Li4SrSe2I2 (P4/mmm); DFT (PBEsol); enthalpy of formation: -1.37 eV/atom
ZrGe2N4 (R3m); GLLB-SC (remark: doubtful); harmonic average of the effective mass of holes over crystal directions: 0.646 m₀
AgCuAu (I4mm), at 16 GPa; PBE+rVV10L; V/N: 14.2 Å3/atom
SnTiSe4 (P-3m1); DFT (PBE) (remark: doubtful: it includes the strain energy of another functional's geometry); enthalpy of formation: -0.68 eV/atom
Ir2GeSi2 (I4/mmm), +2.25% biaxial strain parallel to (001); DFT (PBEsol); a-axis length: 4.167 Å; c-axis lattice parameter: 9.319 Å; density: 10.53 g/cm^3; mean nearest-neighbor separation: 2.507 Å; shortest Ge–neighbor distance in the first coordination shell: 3.126 Å; maximum first-shell Ge–neighbour separation r_max: 3.166 Å
LiTiCo6C2 (P4/mmm); MACE-MPA-0 (machine-learned potential); lowest zone-centre optic mode frequency (negative when imaginary): 77.58 1/cm
MgGeO2 (P4mm), at 1.5 GPa; HSE06@PBE; calculated band gap: 2.22 eV
GaAl5P6 (P3m1); SevenNet-0 (machine-learned potential); V/N: 20.9 Å3/atom
HgAs2O6 (P-31m); MACE-MPA-0 (machine-learned potential); bulk elastic modulus: 130 GPa
Sn2Ge3S5 (C2/m); PET-OMat-S (machine-learned potential); enthalpy of formation: -0.28 eV/atom
Mg3CdS4 (Pm-3m); HSE06@PBE; calculated band gap: 1.40 eV
La2RuAlO6 (I4/m), -0.75% biaxial strain parallel to (001); MACE-MPA-0 (machine-learned potential); total energy per atom referenced to zero strain: 1.145 meV per atom; ⟨σ∥⟩ (tension positive): -2.069 GPa
Ga5SbAs6 (P3m1); GFN1-xTB (tight binding) (remark: without LO-TO splitting); highest-frequency Γ mode without LO–TO splitting: 230 1/cm
TiHfS2Se2, two-dimensional crystal; DFT (PBEsol); electron affinity: 5.76 eV
Pb2ZrSnO6 (I4/m), at 4 GPa; DFT (PBEsol); harmonic average of the effective mass of holes over crystal directions: 0.809 m₀
YGaN2 (P-4m2), uniaxially strained by -0.75% along [001]; PET-OMAD-S (machine-learned potential); V/N: 14.4 Å3/atom
TiHfS4 (P-3m1); PBE+D3(BJ); enthalpy of formation: -1.53 eV/atom
Ga2AlAs3 (Imm2), -2% biaxial strain in the (001) plane; DFT (LDA); V/N: 21.8 Å3/atom
Mg4HfSiO8 (C2/m), +1% uniaxial strain along [010]; DFT (PBE); V/N: 11.0 Å3/atom
ScInGa2O6 (Cm); GW (G0W0@PBE); calculated band gap: 3.32 eV
SnPbSeTe, two-dimensional crystal; PET-OMAD-S (machine-learned potential) (remark: doubtful); mean 2D Young's modulus: 38.70 N/m
Pb4SnSe5 (I4/mmm), uniaxially strained by +1.6% along [001]; GFN1-xTB (tight binding); V/N: 25.6 Å3/atom
Hf2WSiO8 (I-4m2); DFT (PBE); lowest zone-centre optic mode frequency (negative when imaginary): -77.53 1/cm
WS2 (P6_3/mmc), +1.2% biaxial strain parallel to (0001); optB86b-vdW (remark: without LO-TO splitting); highest-frequency Γ mode without LO–TO splitting: 427 1/cm [measured: unstrained WS2 (P63/mmc): highest zone-centre phonon = 438.3 cm⁻¹ (powder, 300 K, infrared reflectance)]